{"compound": "zirconium diselenide (ZrSe₂)", "system": "two-dimensional structure", "method": "PW91", "calculated E_gap [eV]": 0.5}
{"compound": "B2 NiMn", "space_group": "Pm-3m", "measured": "volume = 13.23 Å³/atom (diffraction)", "method": "DFT (PBEsol)", "average volume per atom [Å^3/atom]": 12}
{"compound": "orthorhombic PbGa₂O₄", "space_group": "No. 40", "method": "HSE06@PBE", "calculated E_gap [eV]": 4.7}
{"compound": "triclinic NaCrMn₃O₈", "space_group": "No. 2", "method": "r2SCAN meta-GGA", "magnetic moment [μB/atom]": 0.0}
{"compound": "monoclinic ordered Zn₀.₇₅Hg₀.₂₅S₀.₅Se₀.₅", "space_group": "No. 8", "method": "DFT-LDA", "hole eff. mass (directional harmonic avg.) [m_e]": 0.206}
{"compound": "tetragonal CrZrN₂", "space_group": "No. 123", "method": "DFT (PBEsol)", "lattice constant a [Å]": 3.112, "length of lattice vector c [Å]": 4.355, "theoretical density [g/cm^3]": 6.743, "mean nearest-neighbor separation [Å]": 2.177}
{"compound": "TaSiC2", "space_group": "P3m1", "method": "DFT (PBEsol)", "lattice constant a [Å]": 3.204, "length of lattice vector c [Å]": 16.41, "theoretical density [g/cm^3]": 7.958, "mean nearest-neighbor separation [Å]": 1.960}
{"compound": "GeSb2S2Te2", "space_group": "R3m", "method": "HSE06 hybrid DFT", "remark": "doubtful: the step to a band edge, which was taken from another method's bands, may not hold here", "calculated direct band gap [eV]": 0.526}
{"compound": "tetragonal CsNaNiF₄", "space_group": "No. 107", "method": "vdW-DF-cx", "remark": "doubtful: it includes the strain energy of another functional's geometry", "formation energy per atom [eV per atom]": -2.4}
{"compound": "tetragonal ordered Ge₀.₇₅Si₀.₂₅", "space_group": "No. 115", "system": "uniaxially strained by +2% along [001]", "method": "r2SCAN meta-GGA", "calculated E_gap [eV]": 0.4}
{"compound": "SrTiO3", "space_group": "R3m", "measured": "SrTiO3 (Pm-3m): volume = 11.91 Å³/atom (diffraction)", "method": "DFT (PBEsol)", "average volume per atom [Å^3/atom]": 12}
{"compound": "rhombohedral ordered AlAs₀.₅Sb₀.₅", "space_group": "No. 160", "system": "(0001) in-plane biaxial strain of +1.6%, no out-of-plane cell relaxation", "method": "r2SCAN meta-GGA", "m_e* [m_e]": 0.11}
{"compound": "orthorhombic Ta₂ZnSn", "space_group": "No. 47", "method": "DFT (PBE)", "theoretical density [g/cm^3]": 12.47, "mean nearest-neighbor separation [Å]": 2.837, "lattice constant a [Å]": 2.914, "lattice parameter b [Å]": 4.321, "length of lattice vector c [Å]": 5.774, "mean Sn-site bond distance (CN = 12) [Å]": 2.969}
{"compound": "cubic KHgCl₃", "space_group": "No. 221", "measured": "KHgCl3 (phase not stated): formation enthalpy = -671.1 kJ/mol", "method": "LAK", "formation energy per atom [eV per atom]": -1.3}
{"compound": "monoclinic GaAlTe₃", "space_group": "No. 12", "method": "DFT (PBEsol)", "formation energy per atom [eV per atom]": -0.3}
{"compound": "GaIn2PAs2", "space_group": "I-4m2", "method": "r²SCAN+rVV10", "remark": "doubtful: it includes the strain energy of another functional's geometry", "formation energy per atom [eV per atom]": -0.4}
{"compound": "orthorhombic MgSnTa₂O₈", "space_group": "No. 38", "system": "under biaxial strain of -1% in the (010) plane", "method": "DFT (PBE)", "calculated direct band gap [eV]": 2.274}
{"compound": "cubic gold monobromide (AuBr)", "space_group": "No. 225", "method": "DFT (PBE)", "density of states N(E) averaged over approximately E_F ± 0.2 eV [states/eV per atom]": 0.402, "Fermi velocity averaged over the Fermi surface [10⁵ m/s]": 4.336}
{"compound": "orthorhombic Mn₂PtPdNi₄", "space_group": "No. 47", "method": "DFT (PBE)", "average volume per atom [Å^3/atom]": 13}
{"compound": "monoclinic Sn₂Ge₅Te₇", "space_group": "No. 12", "method": "PET-OMAD-S (machine-learned potential)", "remark": "without LO-TO splitting", "top zone-centre optical mode [cm⁻¹]": 145}
{"compound": "CuAu-ordered Ga2PAs", "space_group": "P-4m2", "measured": "GaP0.5As0.5 (alloy, F-43m): smallest direct gap = 2.04 eV (polycrystal, 1e+17 carriers per cm³, 300 K, electroreflectance)", "method": "revTPSS", "calculated direct band gap [eV]": 1.201}
{"compound": "ScGe2SbTe5", "space_group": "P3m1", "system": "+0.75% shear strain between [11-20] and [0001]", "method": "DFT (PBE)", "calculated E_gap [eV]": 0.4}
{"compound": "trigonal lanthanum(III) oxide (La₂O₃)", "space_group": "No. 164", "system": "(101̄0) in-plane biaxial strain of +2.4%, no out-of-plane cell relaxation", "measured": "unstrained La2O3 (P-3m1): highest zone-centre phonon = 408 cm⁻¹ (single crystal, Raman spectroscopy)", "method": "r²SCAN+D4", "remark": "without LO-TO splitting", "top zone-centre optical mode [cm⁻¹]": 427}
{"compound": "cubic perovskite lead zirconium oxide", "method": "WC", "remark": "doubtful: it includes the strain energy of another functional's geometry", "formation energy per atom [eV per atom]": -2.5}